| Crystal | Space group | Case | Theory | ΔEf [eV per atom] | experiment |
|---|---|---|---|---|---|
| AlB2GaO6 | R-3, rhombohedral | - | r2SCANh | -2.68 | - |
| Tl2Ag2TiTe4 | P42/mcm | - | r2SCAN+rVV10 | -0.42 | - |
| Ca3N2 | Ia-3 | - | r²SCAN | -0.95 | formation enthalpy = -431 kJ/mol (298 K, Barin thermochemical tables) |
| Cs2LiCuTe2 | Ibam | - | r2SCAN+rVV10 | -0.94 | - |
| CuGe6NiSc7Zr | P-1, triclinic | - | r²SCAN | -0.76 | - |
| Mo6RhGa | Pm-3 | - | r²SCAN | -0.08 | - |
| AsB6P5 | C222, orthorhombic | - | r²SCAN | -0.41 | - |
| Bi4Cl3NbO7 | Pc, monoclinic | - | r2SCAN+rVV10 | -1.80 | - |
| Nb5Se19Sn9 | Amm2, orthorhombic | NM calculation | r2SCAN+rVV10 | -0.69 | - |
| F20O5Te4W | P-1, triclinic | - | r2SCAN+rVV10 | -2.11 | - |
| Br2Ca2F4Sr | I4/mmm, tetragonal | - | r²SCAN | -3.61 | - |
| Be3Cd4S8Zn | P-4, tetragonal | - | r2SCAN+rVV10 | -0.95 | - |